Simulation summary

## triclinic Ag2Mo2O7
r²SCAN results
net spin moment: 0.00 μB per atom

## La3BiO7 (space group Cmcm), (100) surface
r²SCAN+rVV10 results
surface energy per unit area: 1.23 J/m²

## NdFe2Ge2 (space group I4/mmm), (105) surface
r²SCAN results
surface energy per unit area: 1.37 J/m²

## corundum (Al2O3), temperature: 900
r²SCAN results
lattice thermal conductivity along [001] at 900 K obtained by solving the BTE with r2SCAN force constants: 10.80 W m-1 K-1

## Nd3NSe3 (space group Pnma)
an independent-particle absorption spectrum (r²SCAN, shifted to HSE06's gap) results
remark: 4f levels left out
calculated offset of the absorption edge above Eg: 0.48 eV
double refraction for 589 nm light: 0.003
refractive index at 589 nm: 2.98

## KZnAs (space group P63/mmc)
r²SCAN results
formation energy from the elements: -0.61 eV per atom

## Cu2AlBS4 (space group I-4)
r²SCAN results
lattice thermal conductivity along the a axis at 300 K from the Boltzmann transport equation with r2SCAN: 6.60 W m-1 K-1
κL along b at 300 K (r2SCAN, phonon BTE): 6.60 W m-1 K-1
lattice thermal conductivity along [001] at 300 K obtained by solving the BTE with r2SCAN force constants: 8.01 W m-1 K-1
phonon MFP at 50% of cumulative κL at 300 K from the Boltzmann transport equation with r2SCAN: 176.0 nm
isotopically pure average lattice thermal conductivity at 300 K (r2SCAN, BTE): 7.12 W m-1 K-1
four-phonon scattering fraction for heat-carrying modes at 300 K from the Boltzmann transport equation with r2SCAN: 10.5 %

## Ba2Ge3O8 (space group C2/m)
r²SCANh results
calculated smallest direct gap: 4.61 eV
calculated band gap including spin-orbit coupling: 4.13 eV
crystallographic density Dx: 5.81 g/cc
signed distance to the hull of all other phases (positive above): 120 meV per atom

## CaV4S8 (space group F-43m)
LDA results
58.4 nm reflectivity calculated with time-dependent DFT: 13.8 %
30.4 nm reflectivity calculated with time-dependent DFT: 0.21 %
attenuation length at a wavelength of 58.4 nm from time-dependent DFT: 12.9 nm
attenuation length at a wavelength of 30.4 nm from time-dependent DFT: 48.2 nm

## BeAl2S4 (space group I-42m)
phonons at Γ and the response to a field (r²SCAN) results
εs (AMSET input): 7.3
effective phonon energy for polar optical scattering: 57 meV

## CuTaO3 (space group C2/m)
r²SCANh results
calculated smallest direct gap: 2.64 eV
calculated band gap including spin-orbit coupling: 2.56 eV
crystallographic density Dx: 7.08 g/cc
signed distance to the hull of all other phases (positive above): 39 meV per atom
experiment: CuTaO3 (R-3c): band gap = 2.23 eV (powder, diffuse reflectance)

## defect chalcopyrite ZnAl2Te4
r²SCAN results
crystallographic density Dx: 4.81 g/cc
signed distance to the hull of all other phases (positive above): -15 meV per atom
cohesive energy per atom: 3.11 eV per atom
experiment: density = 4.91 g/cm³ (chalcopyrite type, experimental density)

## Pr7Hg3 (space group P63mc)
r²SCAN results
V/N: 33.0 A^3/atom

## SrGa2As2O7 (space group Pnma), temperature: 300
Boltzmann equation in PET-MAD, on a structure that the potential relaxed and DFT didn't results
coherence fraction κC/κL at 300 K (MLIP, BTE): 24.68 %
four-phonon scattering fraction for heat-carrying phonons at 300 K (BTE, MLIP): 10.8 %
MFP below which phonons contribute 50% of κ_lat at 300 K (ML potential, BTE): 6.1 nm
phonon thermal conductivity along a at 300 K from the BTE with MLIP force constants: 1.48 W m-1 K-1
κ_lat along the b axis at 300 K from the phonon Boltzmann equation with a machine-learned potential: 1.22 W m-1 K-1
lattice contribution to the c-axis thermal conductivity at 300 K from Boltzmann transport theory with a machine learning potential (MLP): 1.32 W m-1 K-1

## ScAl7N8 (space group Cm)
GW (G0W0 from r²SCAN) results
calculated Eg: 5.97 eV

## TmZr5 (space group P-62m)
r²SCAN results
V/N: 24.3 A^3/atom

## Nb5W3 (space group P4/mmm)
r²SCAN results
crystallographic density Dx: 12.33 g/cc
signed distance to the hull of all other phases (positive above): 15 meV per atom
cohesive energy per atom: 7.02 eV per atom
D(EF): 0.85 per eV per atom

## L12 Ni3Ga
r²SCAN results
net spin moment: 0.24 μB per atom
experiment: Ni3Ga (Pm-3m): saturation moment per atom = 0.122 μB (doped with 1 at.% Fe; printed per Fe atom, magnetization)

## polar orthorhombic ZrO2
PBE0 results
static dielectric constant κ: 24.6
experiment: ZrO2 (phase not stated): static permittivity = 25

## Hg4ZnSe5 (space group R3m)
HSE06 results
remark: without spin-orbit coupling
calculated Eg: 0.10 eV

## BaPd2Sb2 (space group P4/nmm), (101) surface
r²SCAN results
surface energy per unit area: 0.72 J/m²

## K2Pd3Se4 (space group Fddd)
AMSET without the carriers' screening of phonons (r²SCAN's bands fitted to HSE06's, with spin-orbit coupling) results
AMSET-calculated hole mobility μh at 600 K: 4 cm² V⁻¹ s⁻¹
peak thermoelectric power factor (PF) for holes calculated with AMSET at 600 K: 6.6 μW/(cm K²)
Seebeck coefficient calculated with AMSET at 600 K and a hole concentration of 10¹⁹ cm⁻³: 482 uV/K
ZT_max (p-type, T = 600 K, κph assumed): 0.34
hole drift mobility along the second-best axis at T = 600 K from AMSET: 6 cm² V⁻¹ s⁻¹
intrinsic hole–polar-phonon scattering rate at 600 K: 260.6 per ps

## Ge(TeO3)2 (space group P21/c)
r²SCANh results
high-frequency dielectric constant: 3.50
lowest optical phonon frequency at Γ: 64 cm^-1
ω_max(Γ) with LO–TO splitting: 821 cm^-1

## FeCo7 (space group Fm-3m)
PBEsol, quasi-harmonic to first order results
PBEsol coefficient of linear thermal expansion (CLTE) at 300 K, averaged over the three axes: 10.33 ppm/K
linear thermal expansivity α averaged from 300 K to 1000 K using the PBEsol functional: 10.9 ppm/K
average Grüneisen parameter at 300 K (PBEsol): 1.90
(∂P/∂T)_V at 300 K from PBEsol: 7.06 MPa/K